With LDA, we obtain for GaBNSb [P-6m2] a density of states within about 0.2 eV of the Fermi energy of 0.061 states/eV per atom.
Calculations on Y2CoTiO6 [P4/mmm] with MACE-MPA-0 (machine-learned potential) yield a lowest zone-centre optic mode frequency (negative when imaginary) of -148.8 cm⁻¹.
With rVV10, we obtain for ScAl<sub>2</sub>B<sub>3</sub>N<sub>6</sub> [P-6m2] a heat of formation of -0.16 eV atom⁻¹.
With AM05, we obtain for InGaNAs [P3m1] (+1.2% uniaxial strain along [1-100]) a cell volume per atom of 19.3 Å³ per atom.
With PBE, we obtain for PbSi<sub>5</sub>Ge<sub>6</sub> [P3m1] (+1.5% uniaxial strain along [0001]) a density of states within about 0.4 eV of the Fermi energy of 0.153 states/eV per atom, an energy relative to the unstrained structure of 2.013 meV per atom and a uniaxial stress (tension positive) of 1.602 GPa.
With GLLB-SC, we obtain for a 2D sheet of Zr<sub>2</sub>S<sub>3</sub>Se (-0.8% biaxial strain in its plane) (remark: doubtful) a reciprocal of the direction-averaged inverse hole effective mass of 0.596 m0.
Calculations on a 2D sheet of GeBi<sub>2</sub>Se<sub>2</sub>Te<sub>2</sub> with HSE06 (remark: doubtful: the step to a band edge, which was taken from another method's bands, may not hold here) yield a calculated smallest direct gap of 0.625 eV.
Calculations on titanium carbide (Ti<sub>6</sub>C<sub>5</sub>) [C2/m] with PET-OMAD-S (machine-learned potential) (remark: without LO-TO splitting) yield a maximum zone-center phonon frequency (no LO-TO splitting) of 726 cm⁻¹.
With PET-OMAD-S (machine-learned potential), we obtain for zirconium tantalum carbide (ZrTa<sub>5</sub>C<sub>6</sub>) [P-3m1] a cell volume per atom of 11.2 Å³ per atom.
With r2SCAN, we obtain for rubidium copper vanadium oxide (Rb<sub>2</sub>CuVO<sub>4</sub>) [Cmc2<sub>1</sub>] a maximum spin magnetic moment on a single atom of 0.000 μB.
Calculations on indium aluminum nitride (InAlN<sub>2</sub>) [P3m1] (+1% biaxial strain in the (0001) plane) with r2SCAN+D3(BJ) (remark: without LO-TO splitting) yield a maximum zone-center phonon frequency (no LO-TO splitting) of 723 cm⁻¹.
With PBEsol, we obtain for Sn<sub>4</sub>S<sub>3</sub>Se [Cmmm] (+2.25% biaxial strain in the (001) plane) a cell volume per atom of 25.0 Å³ per atom.
Calculations on zinc-blende GaSb [F-43m] with PBEsol yield a bulk elastic modulus of 51 GPa. Measurements on it find a bulk modulus of 56.3 GPa (zincblende).
With SevenNet-0 (machine-learned potential), we obtain for a 2D sheet of titanium telluride (TiTe<sub>2</sub>) a lowest zone-centre optic mode frequency (negative when imaginary) of 63.92 cm⁻¹.
Calculations on GaB<sub>5</sub>N<sub>3</sub>P<sub>3</sub> [P-6m2] (at 0.5 GPa) with HSE06@PBE yield a calculated smallest direct gap of 0.958 eV.
Calculations on molybdenum iron boride (MoFe<sub>2</sub>B<sub>4</sub>) [Immm] (+0.75% uniaxial strain along [001]) with PBEsol yield a maximum first-shell Mo–neighbour separation r<sub>max</sub> of 2.459 Å and a mean transverse strain ε<sub>trans</sub> of -0.196 %.
With PBEsol, we obtain for rubidium potassium lead iodide (RbKPb<sub>2</sub>I<sub>6</sub>) [P4/mmm] a heat of formation of -1.07 eV atom⁻¹.
With LDA, we obtain for Ga3Al3As2PSb3 [P31c] (remark: doubtful: it includes the strain energy of another functional's geometry) a heat of formation of -0.24 eV atom⁻¹.
With revTPSS, we obtain for Cd3Zn2S3Se2 [R3m] an electron effective mass of 0.12 m0.
With HSE06+D3(BJ), we obtain for GaAlAsSb [Pmm2] (remark: doubtful: the step to a band edge, which was taken from another method's bands, may not hold here) a calculated smallest direct gap of 1.036 eV.
With rev-vdW-DF2, we obtain for SnWS<sub>2</sub>Se<sub>2</sub> [P2/m] a smallest first-neighbour distance of sulfur of 2.447 Å and a maximum first-shell S–neighbour separation r<sub>max</sub> of 2.690 Å.
With SevenNet-0+D3(BJ) (machine-learned potential), we obtain for GeZrO<sub>4</sub> [R-3m] a cell volume per atom of 10.2 Å³ per atom. When GeZrO4 (I41/a) is measured, the volume is 10.41 Å³/atom (diffraction).
Calculations on SnGeSi<sub>14</sub> [P-42m] with PET-OMat-S (machine-learned potential) yield an elastic stiffness constant C<sub>44</sub> of 67.25 GPa.
With CHGNet 0.3.0 (machine-learned potential), we obtain for Cd<sub>2</sub>Mg<sub>2</sub>S<sub>3</sub>Te [Pmmm] (at 8 GPa) a cell volume per atom of 19.8 Å³ per atom.